- TaO₂ (tantalum(IV) oxide) (P2₁/c), (0 1 0)-oriented surface, 9.6 Å slab: r²SCAN computed Eg^dir 0.875 eV; vs experiment: TaO2 (P42/mnm): band gap = 0.3 eV (film, spectroscopic ellipsometry)
- Ba3Fe2InO9 (P-3m1), neutral Ba vacancy (site 1 of 2), 30-atom cell: r²SCAN average displacement of first-nearest-neighbor atoms away from the defect site 0.011 Å, largest displacement of a host atom 0.112 Å
- Sc₆Pd₅In (C2/m), neutral palladium vacancy defect (site 1 of 3), 24-site supercell, all Δμ = 0 relative to the elemental phases: PET-OMAD-S (machine-learned potential) formation energy E_f 2.23 eV
- RbNbOBr₄ (C2), substitutional barium impurity at the rubidium site, 1 out of 4: r2SCAN+D3(BJ) computed largest gap near EF 1.797 eV, computed E_LUMO − E_HOMO 0.000 eV
- Y3NiCu2Al3 (P31m): HSE06 mean density of states in a window of roughly ±0.4 eV centred on EF 0.567 states/eV per atom
- Cu4Sn3SiP8 (C2): PET-MAD-S 1.6 (machine-learned potential) isotropic shear modulus μ (Hill approximation) 22.08 GPa, VRH Young's modulus 60.59 GPa, max. Γ phonon freq. (computed cell) 413.6 cm-1, Voigt-Reuss-Hill Poisson ratio ν_VRH 0.372, longitudinal acoustic velocity (polycrystalline average) 4.869 km/s, aggregate shear-wave velocity VS 2.200 km/s
- VCo2Ga3 (P4/mmm), neutral Co-on-V antisite, 24-atom cell: WC (remark: doubtful: the run may have ended in a false, metastable or unconverged electronic or spin state) mean density of states in a window of roughly ±0.4 eV centred on EF 0.786 states/eV per atom, total magnetization of the cell 0.001 μ_B, maximum spin magnetic moment on a single atom 0.000 μ_B
- Sc3InN4 (I4/mmm), (100) surface, 4.5 Å film: r²SCAN computed Eg 1.65 eV
- Ca6Pd5Ag, (010) film, about 15 Å thick ({110} on the underlying cubic axes): PBEsol work function Φ 2.89 eV
- CoNi₂Te₂ (Ibam), (1 1 0)-oriented surface, 10.3 Å slab: MACE-MPA-0 (machine-learned potential) surface energy 0.72 J/m^2
- MgNiO₃ (Pnma), (1 0 0)-oriented surface, 7.7 Å slab: PBEsol mean density of states in a window of roughly ±0.2 eV centred on EF 0.528 states/eV per atom
- Nb2W2S7Te (P3m1): HSE06+D3(BJ) compression modulus 70 GPa
- SrMg₂O₃ (Immm), (0 1 0)-oriented surface, 4.1 Å slab: r²SCAN electron affinity χ 1.46 eV
- Ti₂CoAl (R3m): r²SCAN (remark: doubtful) formation energy per atom -0.06 eV atom⁻¹
- Mn₃WO₆ (R3̄): r2SCAN+rVV10 (remark: not the ground state) maximum spin magnetic moment on a single atom 4.487 μ_B, median energy of optical excitations 4.873 eV; vs experiment: Mn3WO6 (Ni3TeO6-type, R3): ordered moment = 4.4 μB (for Mn, 5 K, neutron powder diffraction)
- Zr5Si4 (P63/mcm), As substituting for Si (13-fold site), 1 in 16: HSE06 mean density of states in a window of roughly ±0.4 eV centred on EF 0.350 states/eV per atom
- Mo₄TeS₇ (R3m): rev-vdW-DF2 directionally averaged hole effective mass (harmonic mean) 0.933 m0, excess enthalpy over a mechanical mixture of R3m MoS₂ and R3m MoTe₂ 11.48 meV atom⁻¹
- TiTaSn, (001) film, approx. thickness 7 Å, Pb instead of the outermost Sn: r²SCAN mean density of states in a window of roughly ±0.2 eV centred on EF 0.699 states/eV per atom
- NaCd₂InS₄ (I4̄2m), (1 0 0)-oriented surface, 6.0 Å slab: r²SCAN electron affinity χ 3.86 eV
- Ti2MoAu (Fm-3m), neutral Ti vacancy, 32-atom cell: r2SCAN-L mean density of states in a window of roughly ±0.4 eV centred on EF 0.797 states/eV per atom
- Sc₂GeSe₄ (I4₁/amd), substitutional indium impurity at the germanium site, 1 out of 4: r²SCAN ΔE_sub -0.93 eV
- CoNi₅ (P2/m): MACE-MPA-0 (machine-learned potential) volume 10.9 Å³ per atom
- beta-magnesium molybdate, substitutional germanium impurity at the oxygen site (site 2 of 5), 1 out of 32: HSEsol computed largest gap near EF 1.617 eV, computed E_LUMO − E_HOMO 1.175 eV, total magnetization of the cell 2 μ_B; vs experiment: MgMoO4 (C2/m): optical gap = 4.97 eV (the energy at which the edge's Urbach tails converge, from 100 to 500 K, by optical absorption, on a single crystal)
- SrMg4Ga2 (Cmmm), (100) surface, 11.3 Å film: optB88-vdW mean density of states in a window of roughly ±0.2 eV centred on EF 0.528 states/eV per atom
- Ba4PoI4 (C2/m), Te substituting for I (5-fold site), 1 in 12: HSE06 mean density of states in a window of roughly ±0.4 eV centred on EF 0.413 states/eV per atom
- Zr₃TiN₄ (I4/mmm), neutral hydrogen interstitial defect, 32-site supercell, all Δμ = 0 relative to the elemental phases: PBEsol formation energy E_f 1.52 eV
- SrWO₄ (strontium tungsten oxide) (C2/c), substitutional silicon impurity at the tungsten site, 1 out of 4: MS-B86bl (remark: doubtful: it includes the strain energy of another functional's geometry) ΔE_sub 2.74 eV
- NbV2 (P63/mmc), Mn substituting for V (6-fold site), 1 in 24: PBEsol ΔE_sub -0.65 eV
- orthorhombic LaGaO3 (Pnma), Y substituting for La, 1 in 8: RS-DDH computed largest gap near EF 5.885 eV, computed E_LUMO − E_HOMO 5.885 eV; vs experiment: undoped LaGaO3 (orthorhombic perovskite, Pnma): band gap = 4.4 eV
- CaCoGa₄ (P2₁/m), substitutional iridium impurity at the cobalt site, 1 out of 4: GAM mean density of states in a window of roughly ±0.4 eV centred on EF 0.500 states/eV per atom
- Ti₄MoAl₃ (P4/mmm): PBEsol+DMFT largest paramagnetic-state d-shell local moment at long times 0.170 μ_B, largest instantaneous d-electron local moment 1.681 μ_B
- Zr2WMoS8 (Pmm2), neutral F interstitial, 24-atom cell: LDA (remark: doubtful: the cell, or its vacuum, may be too small for this result) mean density of states in a window of roughly ±0.4 eV centred on EF 0.555 states/eV per atom